Computed values

Task: estimate the r2SCAN meta-GGA result for ScInO3 in R32.
Answer: C13 123.0 GPa, C33 249.0 GPa, C44 75.76 GPa, ν_VRH 0.319, polycrystalline longitudinal sound velocity 7.104 km s⁻¹ and isotropic aggregate VS 3.660 km s⁻¹

Task: estimate the DFT (PBE) result for HgMg3S3Se in P3m1 (using the HgCd3S3Se cell parameters).
Answer: C13 17.64 GPa, C33 66.57 GPa, C44 16.35 GPa, ν_VRH 0.269, polycrystalline longitudinal sound velocity 4.151 km s⁻¹ and isotropic aggregate VS 2.334 km s⁻¹

Task: estimate the GFN1-xTB (tight binding) result for WMoS2Se2 in P-6m2.
Answer: C13 11.99 GPa, C33 78.56 GPa, C44 9.44 GPa and ν_VRH 0.266

Task: estimate the PBE+D3(BJ) result for PtPb2 in I4/mmm.
Answer: C13 42.22 GPa, C33 67.70 GPa, C44 6.10 GPa, ν_VRH 0.406, polycrystalline longitudinal sound velocity 2.267 km s⁻¹ and isotropic aggregate VS 0.903 km s⁻¹

Task: estimate the DFT (PBEsol) result for TiSiC2 in P-4m2.
Answer: C13 138.2 GPa, C33 300.3 GPa, C44 47.17 GPa, ν_VRH 0.363, polycrystalline longitudinal sound velocity 8.627 km s⁻¹ and isotropic aggregate VS 4.005 km s⁻¹

Task: estimate the DFT (PBEsol) result for MgCdZn4O6 in P3m1.
Answer: C13 101.1 GPa, C33 203.0 GPa and C44 27.53 GPa

Task: estimate the r²SCAN+rVV10 result for 1T-PtSe2 (using the PtS2 cell parameters).
Answer: C13 72.67 GPa, C33 64.03 GPa, C44 52.06 GPa and ν_VRH 0.299
Measurements on PtSe2 (layered, P-3m1) find a C33 of 31.8 GPa (film, low-frequency Raman and coherent phonon spectroscopy).

Q: What does BLYP give for Cs2HgS2O6 in R-3m?
A: The C13 is 23.93 GPa, the C33 is 42.43 GPa, the C44 is 11.32 GPa, the ν_VRH is 0.368, the polycrystalline longitudinal sound velocity is 3.327 km s⁻¹ and the isotropic aggregate VS is 1.519 km s⁻¹.

Task: estimate the r2SCAN meta-GGA result for In2GaP2Sb in P3m1.
Answer: C13 32.18 GPa, C33 123.0 GPa, C44 29.69 GPa, ν_VRH 0.267, Vickers hardness (empirical model) 5.225 GPa and polycrystalline longitudinal sound velocity 4.666 km s⁻¹

Task: estimate the DFT (PBE) result for LiInS2 in P3m1.
Answer: C13 16.28 GPa, C33 44.13 GPa and C44 10.52 GPa

Q: What does DFT (PBE) give for HfTiN2 in P4/mmm?
A: The C13 is 119.4 GPa, the C33 is 571.3 GPa, the C44 is 139.3 GPa, the ν_VRH is 0.238, the polycrystalline longitudinal sound velocity is 7.071 km s⁻¹ and the isotropic aggregate VS is 4.147 km s⁻¹.

Q: What does DFT (PBEsol) give for γ-TiAl in P4/mmm?
A: The C13 is 89.59 GPa, the C33 is 170.4 GPa, the C44 is 117.2 GPa, the ν_VRH is 0.257, the polycrystalline longitudinal sound velocity is 7.327 km s⁻¹ and the isotropic aggregate VS is 4.191 km s⁻¹.
Measurements on TiAl (γ, P4/mmm) find a Poisson's ratio of 0.238.

Q: What does PBE+D3(BJ) give for InGaS2 in P-6m2?
A: The C13 is 12.17 GPa, the C33 is 38.03 GPa, the C44 is 10.44 GPa and the ν_VRH is 0.254.

Q: What does DFT-LDA give for CuCdS2 in P-4m2?
A: The C13 is 86.06 GPa, the C33 is 91.10 GPa, the C44 is 19.32 GPa, the ν_VRH is 0.433, the polycrystalline longitudinal sound velocity is 4.589 km s⁻¹ and the isotropic aggregate VS is 1.582 km s⁻¹.

Q: What does DFT (PBEsol) give for ZnSiN2 in R3m?
A: The C13 is 95.80 GPa, the C33 is 369.1 GPa, the C44 is 77.07 GPa, the ν_VRH is 0.285, the polycrystalline longitudinal sound velocity is 8.002 km s⁻¹ and the isotropic aggregate VS is 4.388 km s⁻¹.

Task: estimate the PW91 result for ScAlO3 in R3c.
Answer: C13 90.62 GPa, C33 250.5 GPa, C44 99.31 GPa, ν_VRH 0.262, polycrystalline longitudinal sound velocity 8.912 km s⁻¹ and isotropic aggregate VS 5.059 km s⁻¹
Experimentally, ScAlO3 (perovskite, Pnma) has a longitudinal speed of sound of 10.08 km/s (isotropic aggregate value) and a transverse speed of sound of 5.72 km/s (isotropic aggregate value).